| crystal | space group | case | expt. | method | remark | mean atomic volume [Å³ per atom] |
|---|---|---|---|---|---|---|
| orthorhombic Hf3WO8 | Pmmm, #47 | - | - | PET-OMAD-S (machine-learned potential) | - | 10.4 |
| α-quartz silicon(IV) oxide | P3121, #152 | - | volume 12.56 Å³/atom (diffraction) | rigid-ion Morse (force field) | - | 12.7 |
| CuBiO2 | P4mm | - | - | MACE-MPA-0 (machine-learned potential) | - | 15.4 |
| tetragonal bismuth(III) oxyiodide | - | - | volume 24.16 Å³/atom (diffraction) | PET-OMAD-S+D3(BJ) (machine-learned potential) | - | 22.5 |
| tetragonal W5Mo2 | I4/mmm, #139 | -1.2% biaxial strain in the (001) plane | - | EAM (force field) | - | 15.7 |
| Ti4CN3 | Pm-3m | at 5 GPa | - | GFN1-xTB (tight binding) | - | 9.2 |
| rhombohedral LaScB2Se6 | R-3, #148 | - | - | r2SCAN | - | 25.5 |
| trigonal WSiC2 | P3m1, #156 | - | - | PBEsol | - | 11.6 |
| orthorhombic La2Co3 | Cmce, #64 | +1.6% uniaxial strain along [001] | unstrained La2Co3 (Cmce): volume 19.59 Å³/atom (diffraction) | PET-OMat-S (machine-learned potential) | - | 19.1 |
| monoclinic Sc3FeBC3 | Cm, #8 | - | - | PBE | - | 11.6 |
| α-caesium lead chloride | - | - | volume 35.22 Å³/atom (diffraction) | CHGNet 0.3.0 (machine-learned potential) | - | 37.9 |
| ScInGa2O6 | P-3m1 | - | - | SevenNet-0 (machine-learned potential) | - | 11.7 |
| monoclinic Ti2NbMoS8 | C2/m, #12 | - | - | PBEsol | - | 18.0 |
| trigonal WMoN2 | P-3m1, #164 | +1% biaxial strain in the (10-10) plane | - | MACE-MPA-0 (machine-learned potential) | - | 10.1 |
| monoclinic In4S5Se | C2, #5 | at 2 GPa | - | CHGNet 0.3.0+D3(BJ) (machine-learned potential) | doubtful: it relaxed to a cell whose proportions differ from the given one's by over 8% | 22.0 |
| tetragonal La-438 | I4/mmm, #139 | +1% biaxial strain in the (100) plane | unstrained La4Ni3O8 (I4/mmm): volume 13.72 Å³/atom (diffraction) | PBE | - | 14.0 |